When cubic ZrCoNiZn in F-43m is calculated with DFT-PBEsol, the near-Fermi-level density of states (DOS, window half-width ≈ 0.2 eV) is 0.828 states/eV per atom, the Fermi-surface average of v_F is 3.164 10⁵ m/s, the C11 is 166.8 GPa, the C12 is 172.2 GPa and the C44 is 74.13 GPa.
When a hafnium atom occupying a tin lattice site in tetragonal AgCuZnSnSe4 in I-4 (1/4 substitution) is calculated with DFT-HSE06, the calculated maximum bandgap in the neighbourhood of the Fermi energy is 1.168 eV and the calculated E_gap (HOMO-LUMO) is 1.168 eV. In experiments on AgCuZnSnSe4 (alloy, I-4), the band gap is 1.12 eV (film).
When cubic SrCaY4O8 in F-43m is calculated with DFT-PBEsol, the isotropic aggregate V_P is 6.242 km/s, the polycrystalline transverse sound velocity is 3.112 km/s and the θ_D^el is 413.3 K.
When an aluminum atom occupying a germanium lattice site (site 1 of 2) in hexagonal Ni2Ge in P-62m (1/9 substitution) is calculated with DFT-PBEsol, the ΔE_sub is -0.18 eV.
We ran DFT-PBEsol on orthorhombic Rb2CuCl2Br2 in Cmce and found that its volume is 29.4 Å³ per atom. Measurements on Rb2CuCl2Br2 (Cmce) find a volume of 30.52 Å³/atom (diffraction).
We ran DFT-HSE06 on tetragonal Cd2SSe(110) surface in I-42d (8.4 Å thick) and found that its ionisation energy is 6.43 eV.
When Mn substituting for Ti (site 1 of 3) in Ti4Ni3 in R-3 (1 in 16) is calculated with DFT-HSE06, the ΔE_sub is -0.14 eV.
We ran DFT-r2SCAN on a lithium atom occupying a germanium lattice site in double perovskite MgLa2GeO6 (1/4 substitution) and found that its total magnetization of the cell is 3 μB and its maximum site-projected spin moment is 0.375 μB.
When neutral interstitial aluminum in trigonal In3AlP2As2 in P3m1 (32-atom supercell, elemental reference states) is calculated with DFT-PBEsol, the formation energy is 1.78 eV.
We ran vdW-DF3-opt1 on neutral gold on the titanium site (8-fold site) in tetragonal Ti2Pd2Au2InAl in P-4m2 (32-atom supercell, elemental reference states) (remark: doubtful: it includes the strain energy of another functional's geometry) and found that its formation energy is 1.40 eV.
When Au substituting for Ge in a sheet of GeGaSbSe (1 in 9) is calculated with DFT-HSE06 (remark: doubtful), the total magnetization of the cell is 1 μB.
We ran BEEF-vdW on orthorhombic TaRuSi(010) surface in Pnma (5.8 Å thick) (remark: doubtful: it includes the strain energy of another functional's geometry) and found that its E_surf is 2.90 J/m^2.